r2SCAN run on ZrPdSn (F-43m), +2% biaxial strain in the (111) plane (remark: without LO-TO splitting) finished: maximum zone-center phonon frequency (no LO-TO splitting) = 195 cm^-1
PBEsol run on ZrSiC2 (No. 186) finished: elastic tensor component C13 = 125.3 GPa, elastic tensor component C33 = 251.5 GPa, elastic tensor component C44 = 18.08 GPa, Poisson's ratio from the Hill-averaged bulk and shear moduli = 0.376, longitudinal wave speed cL in a polycrystal = 7.070 km s⁻¹, transverse sound velocity vt of the polycrystalline aggregate = 3.153 km s⁻¹
r2SCAN run on NaBHfO4 (No. 82), keeping the NaBTiO4 lattice finished: lowest optical phonon frequency at Γ (imaginary shown as negative) = 103.8 cm^-1
HSE06 run on ScRhTe (F-43m), +0.75% biaxial strain in the (001) plane finished: volume per atom = 20.5 Å³/atom
HSE06 run on NbCoSi (No. 129) finished: volume per atom = 13.2 Å³/atom
r2SCAN run on hexagonal diamond Sn (P63/mmc) finished: volume per atom = 35.4 Å³/atom; vs observed: Sn (I41/amd): volume 27.05 Å³/atom (diffraction)
r2SCAN run on AlB2N3 (No. 36) finished: volume per atom = 7.2 Å³/atom
DD-r²SCANH run on Cs2LiSbCl6 (No. 225) finished: calculated direct gap Eg,dir = 5.319 eV